Calculated properties

Q: What does PBE+D3 give for LuInGa₂O₆ in P-3m1 (-2% (0001) biaxial strain)?
A: The mean atomic volume is 11.9 Å³/atom.

Task: estimate the GGA-PBE result for Pb2OFCl in Cmme (+0.8% biaxial strain in the (001) plane).
Answer: mean atomic volume 22.3 Å³/atom
In experiments on unstrained Pb2OFCl (Cmme), the volume is 20.66 Å³/atom (diffraction).

Task: estimate the HSE06@PBE result for MgGa2GeN4 in I-4 (+1.5% biaxial strain in the (001) plane, other dimensions held).
Answer: calculated min. direct gap 3.023 eV

Task: estimate the r²SCAN result for TaSiGe₂ in P-4m2.
Answer: density of electronic states g(E) within roughly 0.2 eV on either side of the Fermi level 0.742 states/eV per atom and mean carrier speed at the Fermi energy 3.447 10⁵ m/s

Q: What does GGA-PBEsol give for In₄N₃Cl₃ in Cm (-1% (001) biaxial strain)?
A: The mean atomic volume is 20.5 Å³/atom.

Q: What does GFN1-xTB (tight binding) give for karrooite (MgTi₂O₅) in Cmcm (+1% (100) biaxial strain)?
A: The hole effective mass (harmonic mean over directions) is 0.758 mₑ, the strain energy per atom is 1.050 meV atom⁻¹ and the mean in-plane stress σ∥ (positive = tensile) is 1.653 GPa.

Q: What does GGA-PBE give for B2 AlIr (same cell size and shape as AlCu)?
A: The avg. NN distance rNN is 2.589 angstrom and the average nearest-neighbor distance at the 8-coordinate Ir site is 2.589 angstrom.

Q: What does PET-OMat-S (machine-learned potential) give for TaSnS2 in P63/mmc?
A: The mean atomic volume is 21.5 Å³/atom.
In the lab, TaSnS2 (P63/mmc) shows a volume of 20.49 Å³/atom (diffraction).

Q: What does GFN1-xTB (tight binding) give for Sn3Si5 in R3m?
A: The mean atomic volume is 25.8 Å³/atom.

Task: estimate the GGA-PBEsol result for CaCd in R-3m.
Answer: cell length a 3.785 angstrom, unit-cell edge length c 14.47 angstrom, density ρ 4.232 g cm⁻³ and avg. NN distance rNN 3.254 angstrom

Task: estimate the HSE06@PBE result for BaPbLaPO₆ in F-43m (ε_biax = +3% in the (001) plane, all other strains zero).
Answer: calculated bandgap energy 4.20 eV

Q: What does LDA give for Pb2ZrRuO6 in P4/mmm?
A: The density of electronic states g(E) within roughly 0.2 eV on either side of the Fermi level is 0.491 states/eV per atom.

Q: What does TPSS give for MoCrSi₂ in P2₁?
A: The calculated bandgap energy is 0.00 eV.

Q: What does GGA-PBEsol give for InAlN2 in P3m1 (-3% uniaxial strain along [0001])?
A: The average strain perpendicular to the loading direction is 0.913 %.

Q: What does HSEsol give for Hf₃GeO₈ in P4/mmm?
A: The calculated min. direct gap is 1.212 eV.

Task: estimate the GGA-PBEsol result for CaMg₃H₈ in Immm.
Answer: maximum first-shell bond length around hydrogen 2.384 angstrom

Q: What does GGA-PBE give for LiCl in P6₃/mmc?
A: The relative energy (rocksalt phase = 0) is 102.7 meV atom⁻¹.

Task: estimate the revPBE result for InVP2Cl2 in P-6m2 (remark: doubtful: it includes the strain energy of another functional's geometry).
Answer: formation enthalpy -0.35 eV/atom

Task: estimate the r²SCAN result for LiOsPb₂O₆ in Fm-3m.
Answer: density of electronic states g(E) within roughly 0.2 eV on either side of the Fermi level 0.313 states/eV per atom

Q: What does GGA-PBEsol give for Ga₃P₂As in P3m1?
A: The cell length a is 3.896 angstrom, the unit-cell edge length c is 9.544 angstrom, the density ρ is 4.580 g cm⁻³ and the avg. NN distance rNN is 2.367 angstrom.

Q: What does r2SCAN+D3(BJ) give for Sb2I2F11 in C2?
A: The formation enthalpy is -2.17 eV/atom.

Task: estimate the GGA-PBE result for Pr₂Cr₁₂Ni₉C₆ in Fm-3m.
Answer: mean atomic volume 10.8 Å³/atom

Task: estimate the AM05 result for FePtNi₂ in P-6m2 (under uniaxial strain of -2.4% in the [1-100] direction).
Answer: density of electronic states g(E) within roughly 0.2 eV on either side of the Fermi level 1.058 states/eV per atom, mean carrier speed at the Fermi energy 3.002 10⁵ m/s, spin polarization near EF -62.37 % and largest on-site spin moment 2.646 μ_B

Task: estimate the optB88-vdW result for WS₃ in Pm-3m (-1.2% (111) biaxial strain) (remark: without LO-TO splitting).
Answer: highest-frequency Γ mode without LO–TO splitting 375 cm-1

Task: estimate the GGA-PBE result for In5N4As in Imm2.
Answer: mean atomic volume 18.2 Å³/atom

Task: estimate the GFN1-xTB (tight binding) result for ordered MoS₁.₅Se₀.₅ in R3m (remark: doubtful: it relaxed to a cell whose proportions differ from the given one's by over 8%).
Answer: mean atomic volume 18.2 Å³/atom

Task: estimate the Buckingham (force field) result for anatase TiO₂ (-2% (100) biaxial strain) (remark: without LO-TO splitting).
Answer: highest-frequency Γ mode without LO–TO splitting 925 cm-1
When unstrained TiO2 (anatase, I41/amd) is measured, the highest zone-centre phonon is 639 cm⁻¹ (powder, Raman).

Task: estimate the GGA-PBE result for MgLaCr₅ in Pnma.
Answer: mean atomic volume 17.5 Å³/atom

Q: What does GGA-PBE give for InAl₂N₃ in Cc (-0.75% (001) biaxial strain)?
A: The me* is 0.24 mₑ.

Q: What does GW (G0W0 from PBE) give for GaAlBN3 in P3m1?
A: The calculated bandgap energy is 4.13 eV.

Task: estimate the GGA-PBE result for FeNbS₄ in P-6m2.
Answer: magnetic moment 0.28 μB per atom

Task: estimate the PET-OMat-S (machine-learned potential) result for Pb3C2Ge in Imm2 (remark: without LO-TO splitting).
Answer: highest-frequency Γ mode without LO–TO splitting 447 cm-1